Simulation summary

At the DFT (PBEsol) level, TiMo2Si6 [C222] shows a V/N of 13 Å3/atom.
According to DFT (PBE), rhombohedral As$_2$FeAlO$_6$ [R3m] (remark: doubtful) has a harmonic average of the effective mass of holes over crystal directions of 2.619 m0.
According to MACE-MPA-0 (machine-learned potential), arsenic incorporated on the sulfur sublattice (next to 3 Mo) in hexagonal MoVS$_4$ [P$\bar{6}$m2] (1 out of 16) (remark: doubtful: it includes the strain energy of another functional's geometry) has a substitution energy E$_{sub}$ of 1.4 eV.
According to DFT (PBE), a neutral nitrogen-on-arsenic antisite in trigonal Ga$_3$AlN$_3$As [P3m1] (32-atom cell, chemical potentials of the pure elements) has a formation energy E$_f$ of -1.4 eV.
At the DFT (LDA) level, antimony incorporated on the tellurium sublattice in trigonal Mo$_2$SSe$_2$Te [P3m1] (+1.6% (0001) epitaxial strain, dopant fraction 1/4) shows a substitution energy E$_{sub}$ of 1.0 eV.
According to WC, the (001) monoclinic CoNi$_4$ surface [C2/m] (10.5 Å thick layer) has an electron work function of 4.4 eV.
At the DFT (PBE) level, the (010) orthorhombic Ta$_2$NbN$_3$ surface [Amm2] (4.4 Å thick layer) shows a near-Fermi-level density of states (DOS, window half-width ≈ 0.2 eV) of 0.952 states/eV per atom.
At the DFT (PBEsol) level, carbon incorporated on the nitrogen sublattice (next to 2 In and 4 Sc) in tetragonal YSc$_2$InN$_4$ [P4/mmm] (1 out of 16) shows a cell length a of 4.645 Å, a lattice parameter c of 4.629 Å, a ⟨d⟩ from the doped site to its 6 NNs of 2.318 Å and a relative change in volume per atom of 0.567 %.
At the rSCAN level, a neutral indium-on-aluminum antisite (site 1 of 2) in orthorhombic Sc$_2$In$_3$Al$_3$N$_8$ [Cmm2] (32-atom host supercell) shows a theoretical maximum bandgap in the neighbourhood of the Fermi energy of 1.933 eV and a theoretical energy gap between occupied and unoccupied states of 1.933 eV.
At the r2SCAN+D3(BJ) level, the (11$\bar{2}$0) rhombohedral Hg$_4$ZnSe$_5$ surface [R3m] (4.3 Å thick layer) (remark: doubtful: it includes the strain energy of another functional's geometry) shows a surface energy per unit area of 0.3 J/m^2.
According to revPBE, germanium incorporated on the silicon sublattice in fluorite-type cobalt disilicide (1 out of 16) has a near-Fermi-level density of states (DOS, window half-width ≈ 0.4 eV) of 0.366 states/eV per atom.
According to PET-OMat-S+D3(BJ) (machine-learned potential), an ultrathin sheet of rhombohedral In$_2$TeSe [R3m] (layer count 1) has an E$_f$ of -0.3 eV atom⁻¹.
At the DFT (PBE) level, monoclinic MgZn$_3$Sn$_2$Si$_2$N$_8$ [C2] shows an effective mass of electrons of 0.19 m0.
At the DFT (PBE) level, a neutral silicon-on-titanium antisite (next to 8 Si and 4 V) in orthorhombic Ti$_2$TaVSi$_4$ [Pmm2] (32-atom host supercell) shows a mean outward relaxation of the nearest neighbours around the defect of -0.008 Å and a largest atomic shift in the host crystal of 0.178 Å.
According to DFT (PBE), the (11$\bar{2}$0) trigonal AlBN$_2$ surface [P3m1] (12.8 Å thick layer) has a theoretical minimum direct band gap of 1.910 eV.
According to DFT (LDA), Te substituting for Sb in AlSb [P3m1] (under +2.25% of biaxial strain in the (0001) plane, 1 in 18) has a cell length a of 4.418 Å, a lattice parameter c of 6.983 Å, a ⟨d⟩ from the doped site to its 4 NNs of 2.762 Å and a relative change in volume per atom of -0.787 %.
At the DFT (r2SCAN) level, the (10$\bar{1}$0) hexagonal TiReSi surface [P$\bar{6}$2m] (13.8 Å thick layer) shows an electron work function of 4.6 eV.
At the DFT (r2SCAN) level, triclinic YInZn$_2$Si$_2$N$_6$ [P1] shows a theoretical band gap of 2.3 eV.
At the SCAN level, the neutral phosphorus self-interstitial in monoclinic Al$_3$NPSb [Cm] (36-atom cell, chemical potentials of the pure elements) (remark: doubtful: it includes the strain energy of another functional's geometry) shows a formation energy E$_f$ of 1.2 eV.
According to LAK, an ultrathin sheet of graphite (carbon) [P6$_3$/mmc] (3L) has a theoretical band gap of 0.0 eV. When C (P63/mmc) is measured, the band gap is 0.0 eV (film, 1 layer, electrical transport in field-effect transistors).
At the PW91 level, the (010) monoclinic W$_3$Ge$_2$Si$_4$ surface [C2/m] (6.9 Å thick layer) shows an electron work function of 4.3 eV.
At the MACE-MPA-0 (machine-learned potential) level, a neutral Li interstitial in SiGe [P1] (32-atom cell, Ge-rich) shows a formation energy E$_f$ of 0.0 eV.
According to DFT (PBEsol), the neutral magnesium vacancy in monoclinic MgCdZn$_2$O$_4$ [Pm] (32-atom host supercell) (remark: doubtful: the moment doesn't fit the electron count, so bands are partly filled on this k-mesh) has a net spin magnetic moment per cell of 1.852 μ_B and a highest spin moment of any atom of 0.190 μ_B.
At the DFT (PBEsol) level, silver incorporated on the rhodium sublattice in cubic LiRh$_2$As [Fm$\bar{3}$m] (1 out of 16) shows a substitution energy E$_{sub}$ of 1.9 eV.